Simulation summary

1. Pt<sub>2</sub>SSe (P-4m2), -1% uniaxial strain along [110]: HSE06 hybrid DFT computed lowest direct bandgap 1.470 eV, elastic strain energy 0.257 meV/atom, uniaxial stress (tension positive) -0.400 GPa
2. Fr<sub>2</sub>ZnTe<sub>2</sub> (Ibam): TASK computed lowest direct bandgap 3.523 eV
3. Li<sub>2</sub>LaBiTe<sub>4</sub> (P2/m): GGA-PBEsol computed lowest direct bandgap 1.356 eV
4. Rb<sub>2</sub>AuAgSe<sub>2</sub> (C2/m): HSE06 hybrid DFT computed lowest direct bandgap 2.485 eV
5. Cs<sub>2</sub>Y<sub>2</sub>S<sub>3</sub>Te (P3m1), -4.5% biaxial strain in the (0001) plane, other dimensions held: GGA-PBEsol computed lowest direct bandgap 1.182 eV
6. SnSSe (P21/m): HSE06 hybrid DFT computed lowest direct bandgap 1.703 eV
7. γ-Sr<sub>2</sub>GeSe<sub>4</sub>, -0.75% biaxial strain in the (001) plane: GGA-PBEsol computed lowest direct bandgap 1.630 eV; vs measured: unstrained Sr2GeSe4 (Ama2): band gap 2.0 eV (optical)
8. GeSi<sub>11</sub> (P3m1): GGA-PBEsol computed lowest direct bandgap 0.841 eV
9. RbCu<sub>3</sub>S<sub>2</sub> (C2/m): r2SCAN meta-GGA computed lowest direct bandgap 0.827 eV
10. GaAlN2 (Pmn21), -4.5% biaxial strain in the (001) plane: HSE06 hybrid DFT computed lowest direct bandgap 4.410 eV
11. LiH2PO3S (Cm): HSE06 hybrid DFT computed lowest direct bandgap 5.878 eV
12. Al<sub>4</sub>CN<sub>2</sub>O (I-42m), at 12 GPa: HSE06 hybrid DFT computed lowest direct bandgap 3.643 eV
13. CaSnS<sub>2</sub> (P2<sub>1</sub>/m), on the lattice of SrSnS2: HSE06 hybrid DFT computed lowest direct bandgap 1.047 eV
14. Ga<sub>2</sub>AlTe<sub>3</sub> (C2/m), +2.4% uniaxial strain along [010], other dimensions held: r2SCAN0 computed lowest direct bandgap 2.610 eV
15. Ba2SrBr6 (P-62m): PBEsol+D3 computed lowest direct bandgap 3.499 eV
16. AgCuIn<sub>2</sub>Te<sub>4</sub> (I-42m): HSE06 hybrid DFT computed lowest direct bandgap 0.709 eV
17. In<sub>2</sub>Al<sub>5</sub>Sb<sub>4</sub>As<sub>3</sub> (R3m), at 3 GPa: LC-ωPBE+SOC computed lowest direct bandgap 5.523 eV
18. SnGe<sub>7</sub>Si<sub>4</sub> (P1): WC computed lowest direct bandgap 0.302 eV
19. Ti<sub>2</sub>HgCl<sub>4</sub> (C2/m): HSE06+D3(BJ) computed lowest direct bandgap 0.923 eV
20. BaCaZnTe<sub>3</sub> (Cmcm), +4.5% shear strain between [001] and [100]: DD-PBE0 computed lowest direct bandgap 2.434 eV
21. TlHF<sub>2</sub> (R-3m): DD-r2SCANH computed lowest direct bandgap 7.692 eV
22. Ba<sub>3</sub>GaN<sub>3</sub> (P6<sub>3</sub>/m): HSE06 hybrid DFT computed lowest direct bandgap 1.303 eV
23. Ba<sub>2</sub>Sn<sub>3</sub>O<sub>8</sub> (C2/m), -0.75% biaxial strain in the (001) plane: HSE06 hybrid DFT computed lowest direct bandgap 4.488 eV, elastic strain energy 0.786 meV/atom, mean in-plane stress σ<sub>∥</sub> (positive = tensile) -1.047 GPa
24. Ga<sub>3</sub>AlN<sub>3</sub>P (R3m): HSE06 hybrid DFT computed lowest direct bandgap 0.953 eV